Computed values

Formula & Symmetry & Theory & Remark & Calculated band gap [eV] & experimental value \\
\hline
Ba8Hf3Ta4O24 & I4/mmm, tetragonal & HSE & - & 3.91 & - \\
Ho2Ge2O7 & C2/m & HSE & 4f levels left out & 5.85 & - \\
Cu3PSe2S2 & C2 & r²SCAN & - & 0.74 & - \\
Mo3ReAsTe7 & Pm & r2SCANh & - & 0.23 & - \\
Li3(CO3)(OH) & P-1 & HSE06+D3 & - & 7.32 & - \\
UB6O12 & R-3, rhombohedral & r²SCAN & - & 2.35 & - \\
Sr4Pb4FeGa3V4O24 & P-43m, cubic & HSE & - & 2.49 & - \\
La3Ir2Zn & Pnma, orthorhombic & r²SCAN & - & 0.00 & - \\
Li3B3Te2O12 & Ia-3d & HSE & - & 5.17 & - \\
Tl3AsSe3 & R3m, rhombohedral & HSE & - & 1.30 & band gap = 1.3 eV \\
Li2O2 & P-62m & HSE & - & 4.23 & Li2O2 (P63/mmc): optical gap = 3.0 eV (powder, 295 K, UV/Vis diffuse reflectance) \\
Cd5(OH)S4Cl & P21/m & HSE06+D3 & - & 2.39 & - \\